Calculated properties

## KCoF3 (P4/mmm), -1% uniaxial strain along [100]
PBEsol results
density of states within about 0.4 eV of the Fermi energy: 0.686 states/eV per atom
largest local spin magnetic moment μ_spin: 2.632 μ_B
E(ε) − E(0): 0.405 meV per atom
uniaxial stress (+ tensile, − compressive): -0.949 GPa
observed: unstrained KCoF3 (P4/mmm): ordered moment 3.33 μB (powder, for Co, neutron diffraction)

## lead calcium tantalum oxide Pb2CaTa3O9 (P4/mmm, No. 123), +1% isotropic strain within the (001) plane
PBEsol results
density of states within about 0.4 eV of the Fermi energy: 0.355 states/eV per atom
E(ε) − E(0): 3.230 meV per atom
⟨σ∥⟩ (tension positive): 4.194 GPa

## V-Al compound VAl5 (R-3c, No. 167), +2% isotropic strain within the (0001) plane
PBE results
density of states within about 0.4 eV of the Fermi energy: 0.376 states/eV per atom
E(ε) − E(0): 7.188 meV per atom
⟨σ∥⟩ (tension positive): 3.526 GPa

## Zr-Al-Sn compound Zr10Al3Sn3 (P-62m, No. 189)
r²SCAN results
density of states within about 0.4 eV of the Fermi energy: 0.609 states/eV per atom

## tungsten vanadium oxide WVO4 (P2/m, No. 10)
PBEsol+U results
density of states within about 0.4 eV of the Fermi energy: 0.285 states/eV per atom
largest local spin magnetic moment μ_spin: 1.919 μ_B

## SiMoTa2O8 (P-4m2, No. 115)
PBE results
remark: doubtful
density of states within about 0.4 eV of the Fermi energy: 0.421 states/eV per atom
spin polarization P close to the Fermi level: 15.92 %

## niobium tungsten molybdenum sulfide NbWMo2S8 (P-6m2, No. 187)
TPSS results
remark: doubtful
density of states within about 0.4 eV of the Fermi energy: 0.191 states/eV per atom

## C14 ZrMn2 (P63/mmc, No. 194)
PBEsol results
density of states within about 0.4 eV of the Fermi energy: 1.287 states/eV per atom
spin polarization P close to the Fermi level: 12.95 %